HSE06 predicts that TaTi2YO8 (I-4m2, no. 119) has a calculated minimum direct energy gap of 4.314 eV and a directionally averaged hole effective mass (harmonic mean) of 4.487 m₀.
GW (G0W0 from r²SCAN) gives CsCaCO3F (P-6m2) a calculated minimum direct energy gap of 6.961 eV.
revPBE0 predicts that N (C2/c, no. 15) (+2% [001] uniaxial strain, lateral dimensions fixed) has a calculated minimum direct energy gap of 10.58 eV. Measurements on N2 (Pa-3) find an optical gap of 8.5 eV (film, 6 K, VUV absorption).
HISS predicts that KClF6 (R-3) (+1.5% uniaxial strain along [11-20]) has a calculated minimum direct energy gap of 4.916 eV.